BaCaPb (space group P4/nmm), (101) surface, 8.9 Å film | N12-SX (remark: doubtful: the gap is so narrow that the bands may be crossed or inverted) | calculated direct band gap: 0.301 eV
BaIrIn4 (space group Pmma) | HSE06 | cell volume per atom: 25.4 Å³ per atom [observed: volume 25.03 Å³/atom (273 K, diffraction)]
ZrNi2Si, (10-10)-cut slab, about 10 Å thick (on the ordered crystal's own axes), with Ru for the outermost Ni | HSE06 | calculated E_gap: 0.00 eV
TiCu8 (space group I4/mmm) | r2SCAN | cell volume per atom: 12.0 Å³ per atom
SrAg4Ge2 (space group P2/m), neutral Ge vacancy defect, 28-atom cell | r2SCAN | mean radial shift ⟨Δr⟩ of the defect's first neighbours (negative if inward): -0.047 angstrom | maximum host-atom displacement: 0.089 angstrom
Ca2PF (space group Pmmn), (010) slab, 8.5 Å film | WC (remark: doubtful: it includes the strain energy of another functional's geometry) | surface energy per unit area: 0.74 J m⁻²
μ-Ta6Co7, (10-11) slab, 4.1 Å film | r2SCAN | work function: 4.09 eV
YZn2Ga (space group P63/mmc) | PET-OMat-S (machine-learned potential) | formation energy per atom: -0.39 eV atom⁻¹
Hf2PSe (space group R3m), substitutional As on the P site, 25% As | PBEsol | density of states within about 0.4 eV of the Fermi energy: 0.585 states/eV per atom
BaAgSi (space group P63/mmc), (11-20) surface, 4.4 Å film | MS0 | density of states within about 0.2 eV of the Fermi energy: 0.806 states/eV per atom
Nb5MoC3N3 (space group P3m1), neutral C-on-N antisite (site 1 of 3), 48-atom cell, from the pure elements | GAM (remark: doubtful: it includes the strain energy of another functional's geometry) | E_form: 1.32 eV
ordered Hf0.4Zr0.6C (space group C2/m), substitutional N on the C site (next to 4 Hf and 2 Zr), 1 in 15 | SevenNet-l3i5 (machine-learned potential) | energy of substitution: -2.01 eV